First-principles data

ZrGe2 [Fddd] by GGA-PBEsol -> electron-phonon coupling constant λ 0.372, electrons' mean free path at 300 K 10.02 nm
MgLaCo2P2 [P-3m1] by N12 -> density of states within about 0.2 eV of the Fermi level 0.722 states/eV per atom
cubic spinel Zn2GeO4 [Fd-3m] by r²SCAN -> highest zone-centre vibration of the computed cell 752.9 cm⁻¹
Sc2N [P63mc] by vdW-DF-cx -> volume 15.7 Å³ per atom
TiCrC2 [R3m], cell parameters taken from TiMoC2 by LDA -> density of states within about 0.2 eV of the Fermi level 0.112 states/eV per atom
Sr4Mg4SiGe3 [Pm] by GGA-PBEsol -> energy of formation -0.53 eV per atom
GaAlPSb [I212121] by GGA-PBEsol -> lowest optical phonon at the zone centre (negative if imaginary) 76.20 cm⁻¹
epsilon-InSe [P-6m2] by rev-vdW-DF2 -> volume 29.9 Å³ per atom
CsCl-type IrAl, uniaxial [001] strain of -1.5% by r²SCAN -> density of states within about 0.2 eV of the Fermi level 0.278 states/eV per atom, mean Fermi velocity 3.514 10⁵ m/s, energy relative to the unstrained cell 2.938 meV/atom, uniaxial stress, positive in tension -4.912 GPa
CmNi2 [Fd-3m] by GGA-PBEsol (remark: not the ground state) -> net moment 2.32 μB per atom
K2ScSbTeS3 [Pm] by r²SCAN -> energy of formation -1.30 eV per atom
Sr2AsCl [R-3m], +1% isotropic strain within the (0001) plane by r²SCAN -> energy relative to the unstrained cell 1.330 meV/atom, mean in-plane stress, positive in tension 0.673 GPa
Hf2TaNbSi2 [Immm] by HSE -> theoretical band gap 0.00 eV
Cd2HgSeTe2 [Imm2] by LDA -> shear modulus (Hill average) 15.15 GPa, Young's modulus (Hill average) 41.27 GPa, Poisson's ratio (Hill average) 0.362, longitudinal speed of sound in a polycrystal 3.214 km/s, transverse speed of sound in a polycrystal 1.494 km/s, elastic Debye temperature 159.5 K
V3Zn [P4/mmm] by HSE -> volume 13.4 Å³ per atom
Mo3Si4 [I4/mmm] by optPBE-vdW -> energy of formation -0.31 eV per atom
MoNiSi2 [P4/nmm], cell parameters taken from TiNiSi2 by LDA -> density of states within about 0.2 eV of the Fermi level 0.304 states/eV per atom
K2AlO2F [P-3m1] by LDA -> hole mass (harmonic mean over directions) 4.259 m_e
SbRh3 [Pm-3m] by GGA-PBEsol -> volume 15.0 Å³ per atom
RbTlAu2I4 [I222] by r²SCAN -> hole mass (harmonic mean over directions) 1.788 m_e
ScAuGe [P63mc] by LDA -> density of states within about 0.2 eV of the Fermi level 0.307 states/eV per atom
CaIrZn [Imma] by GGA-PBEsol -> density of states within about 0.2 eV of the Fermi level 0.722 states/eV per atom, shear modulus (Hill average) 46.53 GPa, Young's modulus (Hill average) 122.9 GPa, Drude plasma energy (mean over directions) 3.740 eV, resistivity times mean free path, ρλ (mean over directions) 14.64 10⁻¹⁶ Ω m², Poisson's ratio (Hill average) 0.321
ScIn3AlN5 [R3m], +1% uniaxial strain along [1-100] by r2SCAN+D3(BJ) -> volume 14.2 Å³ per atom
TaRhNiMn [I-4m2] by HSE (remark: doubtful: it relaxed to a cell whose proportions differ from the given one's by over 8%) -> volume 14.2 Å³ per atom
MgRh3B [P63/mmc] by r²SCAN -> volume 13.2 Å³ per atom
YSF [P4/nmm] by HSE06+BSE -> binding energy of the lowest direct exciton 0.551 eV, refractive index at 589 nm with excitons 2.457
CuZnGaSe3 [Cm] by PET-MAD-S 1.6 (machine-learned potential) -> volume 22.2 Å³ per atom
T′-La2CuO4 [I4/mmm], -0.75% biaxial strain in the (100) plane by GGA-PBEsol (remark: without LO-TO splitting) -> top optical phonon 488 cm⁻¹ [measured: unstrained La2CuO4 (Cmce): highest zone-centre phonon 684 cm⁻¹ (10 K, infrared reflectance with Kramers-Kronig analysis)]
L12 TiPd3, uniaxial [111] strain of -1.5% by HSE -> theoretical band gap 0.00 eV
Mg2C [Fm-3m], +3% (001) biaxial strain, out-of-plane dimension fixed by vdW-DF-cx -> lowest optical phonon at the zone centre (negative if imaginary) 334.4 cm⁻¹
PbZnSe2 [R3m] by LDA -> bulk modulus 48 GPa
WMoIrCo [Pmmm], -1.2% biaxial strain in the (001) plane by HISS (remark: without LO-TO splitting) -> top optical phonon 262 cm⁻¹